First-principles data

PET-MAD-S 1.6 (machine-learned potential) gives SrMoSe3 [Pm-3m] a wavenumber of the lowest-lying optical phonon at the Brillouin zone centre (negative if imaginary) of -43.29 cm^-1.
LDA gives RbLi₂BrCl₂ [Immm, orthorhombic] (+1.6% strain along the [010] axis, no transverse cell relaxation) a strain energy of 0.722 meV per atom and an applied uniaxial stress (σ > 0 for tension) of 0.720 GPa.
PBEsol predicts that CrMnAl₂ [P4/mmm, tetragonal] has a compression modulus of 146 GPa.
EAM (force field) predicts that CuAg [P2₁/m, monoclinic] (remark: doubtful; without LO-TO splitting) has an ω_max(Γ) of 204 cm^-1.
HSE06 predicts that hexagonal lithium peroxide has a calculated minimum vertical band gap of 4.624 eV. When it is measured, the optical gap is 3.0 eV (powder, 295 K, UV/Vis diffuse reflectance).
r2SCAN gives NiCu₁₀Al₃ [P3m1, trigonal] (P = 16 GPa) a lattice parameter a of 2.544 angstrom, a cell parameter along the c axis of 27.72 angstrom, a theoretical density of 8.287 g cm⁻³, a mean distance to the closest neighbouring atom of 2.459 angstrom, a shortest Cu nearest-neighbour distance of 2.427 angstrom and a distance from Cu to its farthest first-shell neighbor of 2.544 angstrom.
HSE06 gives ZrCrGaC [P3m1] a near-Fermi-level density of states (DOS, window half-width ≈ 0.4 eV) of 0.244 states/eV per atom, a degree of spin polarisation around EF of -9.50 % and a largest on-site spin moment of 2.489 μ_B.
AM05 predicts that Sr₂TeSe₂ [I4/mmm, tetragonal] (P = 3 GPa) has a volume of 28.0 Å³ per atom.